Computed values

GaAl3PAs3 [Pm] by r2SCAN meta-GGA => unit-cell parameter a 5.620 angstrom, lattice constant b 3.976 angstrom, unit cell dimension c 7.953 angstrom, crystallographic density D_x 3.797 g/cm^3, average nearest-neighbor distance 2.415 angstrom, conventional-cell β 90.03 deg
K2NiF4-type O₄Sr₂Ti, +1.5% (110) biaxial strain by r2SCAN meta-GGA => unit-cell parameter a 3.906 angstrom, unit cell dimension c 12.80 angstrom, crystallographic density D_x 4.883 g/cm^3, average nearest-neighbor distance 2.135 angstrom, distance from titanium to the closest atom in its first coordination shell 1.953 angstrom, longest Ti bond length in the first coordination shell 2.007 angstrom; vs experimental value: unstrained O4Sr2Ti (I4/mmm): density = 4.7 g/cm³; unstrained O4Sr2Ti (K2NiF4 type, I4/mmm): a = 3.88, c = 12.6 Å (X-ray diffraction)
CsIrTe₂ [R3̄m, rhombohedral], +2.25% [0001] uniaxial strain by r2SCAN meta-GGA => unit-cell parameter a 4.143 angstrom, unit cell dimension c 25.38 angstrom, crystallographic density D_x 7.661 g/cm^3, average nearest-neighbor distance 2.984 angstrom, distance from iridium to the closest atom in its first coordination shell 2.712 angstrom, longest Ir bond length in the first coordination shell 2.712 angstrom
AsB₃N₂ [I4̄m2, tetragonal], +2.25% [110] uniaxial strain by r2SCAN meta-GGA => unit-cell parameter a 2.873 angstrom, unit cell dimension c 12.10 angstrom, crystallographic density D_x 4.505 g/cm^3, average nearest-neighbor distance 1.716 angstrom, distance from nitrogen to the closest atom in its first coordination shell 1.666 angstrom, longest N bond length in the first coordination shell 1.671 angstrom
C₄HfNbSi₂ [P3m1, trigonal], -0.75% (0001) biaxial strain by r2SCAN meta-GGA => unit-cell parameter a 3.248 angstrom, unit cell dimension c 10.99 angstrom, crystallographic density D_x 6.213 g/cm^3, average nearest-neighbor distance 1.967 angstrom, distance from carbon to the closest atom in its first coordination shell 1.878 angstrom, longest C bond length in the first coordination shell 2.084 angstrom
Mg2SnSiN4 [I-42m], at 4 GPa by r2SCAN meta-GGA => unit-cell parameter a 4.478 angstrom, unit cell dimension c 9.402 angstrom, crystallographic density D_x 4.429 g/cm^3, average nearest-neighbor distance 1.868 angstrom, distance from nitrogen to the closest atom in its first coordination shell 1.756 angstrom, longest N bond length in the first coordination shell 1.756 angstrom
GeHf₂S₄Se₂ [Cm, monoclinic], -0.5% [010] uniaxial strain by r²SCAN+D3(BJ) => unit-cell parameter a 6.400 angstrom, lattice constant b 10.77 angstrom, unit cell dimension c 6.072 angstrom, crystallographic density D_x 5.682 g/cm^3, average nearest-neighbor distance 2.406 angstrom, distance from sulfur to the closest atom in its first coordination shell 2.271 angstrom
MgSe₃Te₂Zn₄ [P1, triclinic] by GGA-PBEsol => unit-cell parameter a 5.880 angstrom, lattice constant b 7.168 angstrom, unit cell dimension c 7.187 angstrom, crystallographic density D_x 5.108 g/cm^3, average nearest-neighbor distance 2.496 angstrom
AlN [Fm3̄m, cubic], +1.6% [111] uniaxial strain by r2SCAN meta-GGA => unit-cell parameter a 4.053 angstrom, crystallographic density D_x 4.090 g/cm^3, average nearest-neighbor distance 2.027 angstrom, distance from aluminum to the closest atom in its first coordination shell 2.027 angstrom, longest Al bond length in the first coordination shell 2.027 angstrom, mean lateral strain ε_lat -0.088 %; vs experimental value: unstrained AlN (P63mc): density = 3.25 g/cm³ (ceramic); unstrained AlN (rock-salt (B1), Fm-3m): a = 4.045 Å (X-ray powder diffraction)
GaGeSb [R3̄m, rhombohedral] by r2SCAN meta-GGA => unit-cell parameter a 4.222 angstrom, unit cell dimension c 31.40 angstrom, crystallographic density D_x 5.428 g/cm^3, average nearest-neighbor distance 2.541 angstrom
CuGaC4N4 [P-43m] by r2SCAN meta-GGA => unit-cell parameter a 5.811 angstrom, crystallographic density D_x 2.009 g/cm^3, average nearest-neighbor distance 1.311 angstrom, distance from copper to the closest atom in its first coordination shell 1.926 angstrom, longest Cu bond length in the first coordination shell 1.926 angstrom; vs experimental value: a = 5.729 Å (X-ray powder diffraction)
AlCo₃ [Fm3̄m, cubic] by r2SCAN meta-GGA => unit-cell parameter a 5.656 angstrom, crystallographic density D_x 7.479 g/cm^3, average nearest-neighbor distance 2.449 angstrom
zinc-blende MgTe by r2SCAN meta-GGA => unit-cell parameter a 6.460 angstrom, crystallographic density D_x 3.742 g/cm^3, average nearest-neighbor distance 2.797 angstrom, mean interatomic distance between tellurium and its 4 nearest neighbouring atoms 2.797 angstrom; vs experimental value: a = 6.42 Å (zincblende); MgTe (wurtzite, P63mc): density = 3.85 g/cm³
AgCuHgS₄Sn [I4̄, tetragonal] by r2SCAN meta-GGA => unit-cell parameter a 5.737 angstrom, unit cell dimension c 11.15 angstrom, crystallographic density D_x 5.604 g/cm^3, average nearest-neighbor distance 2.378 angstrom, distance from tin to the closest atom in its first coordination shell 2.439 angstrom, longest Sn bond length in the first coordination shell 2.439 angstrom
InGa7Se6S2 [P3m1], +2% uniaxial strain along [11-20] by r²SCAN+D3(BJ) => unit-cell parameter a 3.746 angstrom, unit cell dimension c 31.97 angstrom, crystallographic density D_x 4.816 g/cm^3, average nearest-neighbor distance 2.443 angstrom, distance from gallium to the closest atom in its first coordination shell 2.370 angstrom, longest Ga bond length in the first coordination shell 2.607 angstrom
Ni₂RhTa [P4/mmm, tetragonal] by r2SCAN meta-GGA => unit-cell parameter a 3.693 angstrom, unit cell dimension c 3.774 angstrom, crystallographic density D_x 12.94 g/cm^3, average nearest-neighbor distance 2.611 angstrom
AlBaPdZn [R3m, rhombohedral] by GGA-PBEsol => unit-cell parameter a 4.354 angstrom, unit cell dimension c 17.55 angstrom, crystallographic density D_x 5.812 g/cm^3, average nearest-neighbor distance 2.757 angstrom
Ga₂Ir₂MgZn [P3̄m1, trigonal] by r2SCAN meta-GGA => unit-cell parameter a 4.308 angstrom, unit cell dimension c 5.394 angstrom, crystallographic density D_x 11.75 g/cm^3, average nearest-neighbor distance 2.601 angstrom
AlN₂Sc [P4̄m2, tetragonal], +2% (110) biaxial strain by r2SCAN meta-GGA => unit-cell parameter a 3.248 angstrom, unit cell dimension c 4.755 angstrom, crystallographic density D_x 3.313 g/cm^3, average nearest-neighbor distance 1.977 angstrom, distance from scandium to the closest atom in its first coordination shell 2.091 angstrom, longest Sc bond length in the first coordination shell 2.091 angstrom
wurtzite CdO [P63mc] by HSE06 hybrid DFT => unit-cell parameter a 3.634 angstrom, unit cell dimension c 5.703 angstrom, crystallographic density D_x 6.537 g/cm^3, average nearest-neighbor distance 2.193 angstrom; vs experimental value: CdO (Fm-3m): density = 8 g/cm³
Mg₃S₃SeZn [R3m, rhombohedral], +1.5% (112̄0) biaxial strain by r2SCAN meta-GGA => unit-cell parameter a 4.032 angstrom, unit cell dimension c 39.97 angstrom, crystallographic density D_x 2.813 g/cm^3, average nearest-neighbor distance 2.435 angstrom, distance from selenium to the closest atom in its first coordination shell 2.526 angstrom, longest Se bond length in the first coordination shell 2.594 angstrom
half-Heusler RuSbTa by r2SCAN meta-GGA => unit-cell parameter a 6.158 angstrom, crystallographic density D_x 11.49 g/cm^3, average nearest-neighbor distance 2.666 angstrom; vs experimental value: a = 6.135 Å (experimental value quoted from Evers et al.)
chalcopyrite CdGeP2 [I-42d], -1% biaxial strain in the (001) plane by HSE06 hybrid DFT => unit-cell parameter a 5.705 angstrom, unit cell dimension c 10.96 angstrom, crystallographic density D_x 4.599 g/cm^3, average nearest-neighbor distance 2.388 angstrom, distance from cadmium to the closest atom in its first coordination shell 2.554 angstrom, longest Cd bond length in the first coordination shell 2.554 angstrom; vs experimental value: unstrained CdGeP2 (I-42d): a = 5.741, c = 10.775 Å, density = 4.66 g/cm³ (298 K, X-ray)
O₆RuSrTe [P312, trigonal] by HSE06 hybrid DFT => unit-cell parameter a 5.219 angstrom, unit cell dimension c 5.382 angstrom, crystallographic density D_x 5.394 g/cm^3, average nearest-neighbor distance 2.005 angstrom, distance from ruthenium to the closest atom in its first coordination shell 1.985 angstrom, longest Ru bond length in the first coordination shell 1.985 angstrom
Ge₂TaV₂W [P4mm, tetragonal] by r2SCAN meta-GGA => unit-cell parameter a 3.571 angstrom, unit cell dimension c 6.965 angstrom, crystallographic density D_x 11.44 g/cm^3, average nearest-neighbor distance 2.564 angstrom
infinite-layer CuO₂Sr by r2SCAN meta-GGA => unit-cell parameter a 3.905 angstrom, unit cell dimension c 3.450 angstrom, crystallographic density D_x 5.780 g/cm^3, average nearest-neighbor distance 2.116 angstrom, distance from copper to the closest atom in its first coordination shell 1.953 angstrom, longest Cu bond length in the first coordination shell 1.953 angstrom; vs experimental value: a = 3.928, c = 3.433 Å; CuO2Sr (Cmcm): density = 5.32 g/cm³ (single crystal, X-ray density)
PbBiO2F [P21/m] by r2SCAN meta-GGA => unit-cell parameter a 6.557 angstrom, lattice constant b 3.854 angstrom, unit cell dimension c 7.804 angstrom, crystallographic density D_x 8.505 g/cm^3, average nearest-neighbor distance 2.355 angstrom, conventional-cell β 112.3 deg
C₂TiW [R3̄m, rhombohedral] by r2SCAN meta-GGA => unit-cell parameter a 3.059 angstrom, unit cell dimension c 15.09 angstrom, crystallographic density D_x 10.42 g/cm^3, average nearest-neighbor distance 2.166 angstrom
Ba₂Mg₂S₃Se [Pmm2, orthorhombic], +1% [001] uniaxial strain by r2SCAN meta-GGA => unit-cell parameter a 4.271 angstrom, lattice constant b 5.085 angstrom, unit cell dimension c 9.728 angstrom, crystallographic density D_x 3.917 g/cm^3, average nearest-neighbor distance 2.707 angstrom, distance from magnesium to the closest atom in its first coordination shell 2.495 angstrom
FeNiPt [I4mm, tetragonal] by r2SCAN meta-GGA => unit-cell parameter a 2.689 angstrom, unit cell dimension c 10.61 angstrom, crystallographic density D_x 13.41 g/cm^3, average nearest-neighbor distance 2.542 angstrom, distance from iron to the closest atom in its first coordination shell 2.489 angstrom, longest Fe bond length in the first coordination shell 2.689 angstrom
AgCuF6 [P312] by HSE06 hybrid DFT => unit-cell parameter a 4.886 angstrom, unit cell dimension c 4.631 angstrom, crystallographic density D_x 4.950 g/cm^3
AlAs₄BIn₂ [Amm2, orthorhombic], at p = 3 GPa by r2SCAN meta-GGA => unit-cell parameter a 3.931 angstrom, lattice constant b 7.879 angstrom, unit cell dimension c 11.43 angstrom, crystallographic density D_x 5.320 g/cm^3, average nearest-neighbor distance 2.305 angstrom, distance from boron to the closest atom in its first coordination shell 2.125 angstrom